formula & symmetry & system & method & remark & result & measured \\
\hline
Zn2IrPd5 & Cmmm & - & PBEsol & - & calculated energy band gap 0.00 eV & - \\
NiF3 & R-3 & (11-20) surface, 4.8 Å film & MS0 & - & EA 8.10 eV & - \\
Ta2Mn & I4/mmm, tetragonal & Vac_Mn^× center, 27-atom cell & r2SCAN+SOC & - & electronic density of states near the Fermi level (within about 0.4 eV) 0.460 states/eV per atom & - \\
Mg2Sn2GeO8 & C2/m & Si substituting for Sn, 1 in 4 & r2SCAN & - & substitution energy E_sub -3.46 eV & - \\
K2TeBr4I2 & C2/m & (001) surface, 12.9 Å film & GAM & doubtful: it includes the strain energy of another functional's geometry & E_surf 0.07 J/m^2 & - \\
Cs2AsBr5 & I4mm & neutral Br vacancy (site 1 of 2), 32-atom cell & HSEsol & - & calculated largest energy gap near the Fermi level 2.194 eV; calculated gap between the highest occupied and lowest unoccupied levels 2.194 eV; total magnetization of the cell 1 Bohr magnetons; highest spin magnetic moment among all atomic sites 0.417 Bohr magnetons & - \\
In6N2P3Sb & Pm & - & r2SCAN & - & electronic density of states near the Fermi level (within about 0.4 eV) 0.086 states/eV per atom & - \\
Ba2Mg6Sn3 & P31m, trigonal & - & r2SCAN & - & lattice constant a 8.840 Å; c-axis lattice parameter 4.837 Å & - \\
ScPd2Ga & P63/mmc & (10-10) surface, 3.7 Å film & r2SCAN & - & electronic density of states near the Fermi level (within about 0.2 eV) 0.635 states/eV per atom & - \\
CoPtPdCu & P4mm, tetragonal & - & PBEsol+DMFT & - & largest persistent d-electron local moment in the paramagnet 1.761 Bohr magnetons; largest instantaneous d-electron local moment 1.953 Bohr magnetons & - \\
Gd2CuS2Te2O14 & P-1, triclinic & Vac_O^× center (site 7 of 7), 42-atom cell, from the pure elements & r2SCAN & - & defect formation energy 3.12 eV & - \\
Fe5Ir(101) slab & P4/mmm, tetragonal & 10.7 Å film & PBEsol & - & work function φ 4.29 eV & - \\
GaAl6As7 & I-4m2, tetragonal & Al_As^× center (site 1 of 4), 28-atom cell & r2SCAN & - & mean outward relaxation of the nearest neighbours around the defect 0.087 Å; greatest distance moved by any host atom 0.126 Å & - \\
Zr6Co6Li2Ni & Immm, orthorhombic & - & r2SCAN & - & electronic density of states near the Fermi level (within about 0.4 eV) 0.835 states/eV per atom; alloy formation enthalpy from the Immm parent compounds Zr2Co2Li and Zr2Co2Ni -2.433 meV per atom & - \\
Zr5TiZn6 & Cmmm & - & BEEF-vdW & doubtful: it includes the strain energy of another functional's geometry & enthalpy of formation -0.25 eV/atom & - \\
Sr2ScBiO6(11-20) slab & R-3, rhombohedral & 5.8 Å film & HSE06 & - & calculated energy band gap 3.00 eV & - \\
titanium trisulfide & P21/m, monoclinic & Y_Ti center, 1 in 8 & HSE06+D3(BJ) & - & substitution energy E_sub -0.04 eV & - \\
BaCdP2O7 & P-1 & - & BEEF-vdW & - & calculated largest energy gap near the Fermi level 3.993 eV; calculated gap between the highest occupied and lowest unoccupied levels 3.993 eV & - \\
wurtzite ZnTe & P63mc & - & PET-OMAD-S (machine-learned potential) & - & cell volume per atom 28.0 Å³ per atom & volume 27.59 Å³/atom (diffraction) \\
Ga3N2As & P3m1 & neutral N vacancy (site 3 of 4), 36-atom cell, from the pure elements & PBEsol & - & defect formation energy 2.65 eV & - \\
Si5GeSn4 & I-4m2, tetragonal & Al_Si center (site 3 of 3), 1 in 15 & HSE06 & doubtful: it includes the strain energy of another functional's geometry & substitution energy E_sub 0.33 eV & - \\
Ba2LaTaO6 & R-3, rhombohedral & La_Ba^× center, 30-atom cell & DD-r2SCANH & doubtful & total magnetization of the cell 1 Bohr magnetons & - \\
ZnInGaSe2Te2 & C2, monoclinic & - & PBEsol & - & cell volume per atom 28.3 Å³ per atom & - \\
CsYCdBr6(11-20) slab & P312, trigonal & 10.7 Å film & HSE06 & - & average nearest-neighbor distance 2.791 Å; film thickness t from the outermost nuclear positions 11.13 Å; smallest interatomic separation 2.529 Å & - \\
CdZn2STe2 & Imm2 & (100) surface, 12.6 Å film & r2SCAN & - & E_surf 0.26 J/m^2 & - \\
CaPt4Au8 & C2/m, monoclinic & - & rev-vdW-DF2 & - & electronic density of states near the Fermi level (within about 0.4 eV) 0.480 states/eV per atom & - \\
Nb2Co3Cu(010) slab & Ama2, orthorhombic & 12.3 Å film & PBEsol & - & net magnetization 0.14 μB/atom & - \\
V6FeIr & Pm-3 & - & PBEsol & - & Poisson's ratio from the Hill-averaged bulk and shear moduli 0.288; longitudinal wave velocity of the polycrystalline aggregate 6.725 km/s; S-wave velocity of the polycrystalline material 3.672 km/s; θ_D from elastic constants 522.8 K & - \\
Nb5W2Mo5 & C2/m, monoclinic & vanadium incorporated on the Nb sublattice (next to 6 Mo, 6 Nb and 2 W), 1 in 15 & rev-vdW-DF2 & - & electronic density of states near the Fermi level (within about 0.4 eV) 0.620 states/eV per atom & - \\
CoO & P63mc & - & PBEsol & not the ground state & highest spin magnetic moment among all atomic sites 1.018 Bohr magnetons & CoO (Fm-3m): ordered moment 3.8 μB (for Co, bulk) \\
TiNb2Ru6Al3 & I4/mmm, tetragonal & Vac_Ru^× center (next to 4 Al and 4 Nb), 24-atom cell & GAM & - & electronic density of states near the Fermi level (within about 0.4 eV) 0.441 states/eV per atom & - \\
BaBi2O4 & C2/m, monoclinic & ultrathin sheet, 2 layers & r2SCAN+D3(BJ) & - & energy of cleavage 0.39 J/m^2 & - \\